Compound	Symmetry	Case	Functional	Remark	Result	measured
VSnTe4	P3m1	spins ferromagnetic	optB88-vdW	-	D(E) averaged from about 0.4 eV below to about 0.4 eV above EF 0.776 states/eV per atom; spin polarization P close to the Fermi level 44.86 %; largest atomic spin magnetic moment 1.614 Bohr magnetons	-
Hf1 S8 Ti1 Zr2	I4̄2m	-	DFT-PBEsol	-	calculated VBM–CBM gap 0.7 eV	-
CuFeMn2O6	R3	-	DFT-PBEsol	-	magnetic moment 0.1 μB/atom	-
Fe1 Pt3	P4/mmm	-	DFT-PBE	-	D(E) averaged from about 0.4 eV below to about 0.4 eV above EF 0.979 states/eV per atom; largest atomic spin magnetic moment 3.291 Bohr magnetons	Fe1 Pt3 (Pm-3m): ordered moment = 3.3 μB (for Fe)
Hf1 O6 Pb2 Sn1	P4/mmm	at 15 GPa	DFT-PBEsol	-	orientationally averaged effective hole mass (harmonic average) 0.447 mₑ	-
BaSrTiSnO6	I-4	-	rigid-ion Morse (force field)	doubtful	volume per atom 13 Å3/atom	-
Pb2HfZrO6	P4mm	-1% biaxial strain in the (100) plane	DFT-PBEsol	-	volume per atom 14 Å3/atom	-
Mo3 N4 Nb1	P6̄m2	biaxially strained by +0.5% in the (0001) plane	DFT-r2SCAN	doubtful: the average over energy may be far from the value at the Fermi level itself, and can even change the other way	D(E) averaged from about 0.4 eV below to about 0.4 eV above EF 0.444 states/eV per atom	-
Al3 As4 Ga1	P2/m	biaxially strained by -1% in the (100) plane	PBE+D3	-	D(E) averaged from about 0.2 eV below to about 0.2 eV above EF 0.325 states/eV per atom	-
Ga2 P1 Sb1	Pmm2	-	DFT-r2SCAN	-	energy measured from that of the P4̄m2 ordering with an unlike-pair fraction of 33% -0.035 meV/atom	-
Co1 Mn1	P6̄m2	-	SevenNet-l3i5 (machine-learned potential)	-	volume per atom 10 Å3/atom	-
Hf1 N3 Ru1 Ti1	Imm2	-	SevenNet-0 (machine-learned potential)	without LO-TO splitting	highest optical phonon frequency at Γ 536 cm^-1	-
Co2P	Fm-3m	-	DFT-r2SCAN	without LO-TO splitting	highest optical phonon frequency at Γ 419 cm^-1	-
orthorhombic cesium lead bromide	Pnma	biaxially strained by -2.4% in the (001) plane	DFT-PBEsol	-	volume per atom 36 Å3/atom	unstrained CsPbBr3 (Pnma): volume = 39.83 Å³/atom (diffraction)
Al2 Co1 Mn1	P4/mmm	under biaxial strain of +2.4% in the (110) plane, other dimensions fixed	DFT-PBEsol	-	calculated VBM–CBM gap 0.0 eV	-
Mo1 O6 W1	Pm	-	DFT (LDA)	doubtful: it includes the strain energy of another functional's geometry	energy measured from that of the P21/m ordering with an unlike-pair fraction of 0% -1.384 meV/atom	-
CrVO4-type PVO₄	-	biaxially strained by -0.75% in the (001) plane	DFT-PBEsol	-	D(E) averaged from about 0.4 eV below to about 0.4 eV above EF 0.448 states/eV per atom; spin polarization P close to the Fermi level 99.98 %; largest atomic spin magnetic moment 1.870 Bohr magnetons; E_strained − E_unstrained 0.922 meV/atom; mean in-plane stress σ∥ (positive = tensile) -1.783 GPa	unstrained PVO4 (Cmcm): ordered moment = 0.8 μB (for V, 2 K, neutron powder diffraction)
Lu2ZnS4	Fd-3m	-	DFT-PBEsol	-	compression modulus 78 GPa	-
Pb1 Se2 Zn1	P3m1	-	rSCAN	-	calculated direct band gap 1.611 eV	-
Nb2C	R-3m	-	DFT-r2SCAN	-	volume per atom 14 Å3/atom	-
Cd2 Se4 Te1 Zn3	Imm2	biaxially strained by -1.5% in the (001) plane	revPBE	-	E_strained − E_unstrained 1.974 meV/atom; mean in-plane stress σ∥ (positive = tensile) -0.803 GPa	-
barium oxide	P4/nmm	-	DFT (LDA)	-	calculated direct band gap 3.380 eV	BaO (NaCl type, Fm-3m): smallest direct gap = 3.98 eV (single crystal, 2 K, direct gap at X point)
Zr6BSnSi	P-6	-	PET-OMat-S (machine-learned potential)	-	formation enthalpy -0.5 eV atom⁻¹	-
Ge1 O6 Sn1 Zn2	R3	biaxially strained by +1% in the (0001) plane	PET-OMAD-S (machine-learned potential)	-	volume per atom 11 Å3/atom	-
Ga1 N3 Sc1 Y1	P3m1	+2% uniaxial deformation along [112̄0], cell otherwise fixed	revPBE	-	calculated VBM–CBM gap 0.8 eV	-
Al1 B2 N3	Fmm2	at 3 GPa	rVV10	-	lowest ω_opt(Γ) (< 0 if imaginary) -77.24 cm^-1	-
Mo1 S1 Se1	P3̄m1	-	DFT (LDA)	-	formation enthalpy -1.0 eV atom⁻¹	-
CdGeCO	R3m	-	DFT-PBE	doubtful: it includes the strain energy of another functional's geometry	formation enthalpy 0.4 eV atom⁻¹	-
Al4 Ge1 O8	C2/m	-	DFT-PBEsol	-	electron band mass 0.41 mₑ	-
S1 Zr3	R3̄c	-	MACE-MPA-0 (machine-learned potential)	-	volume per atom 22 Å3/atom	-
O8 Si3 Zr1	P2/m	-	DFT-PBE	-	formation enthalpy -2.7 eV atom⁻¹	-
cuprite cuprous oxide	-	-	DFT-HSE06	-	calculated direct band gap 2.097 eV	band gap = 2.1 eV (direct)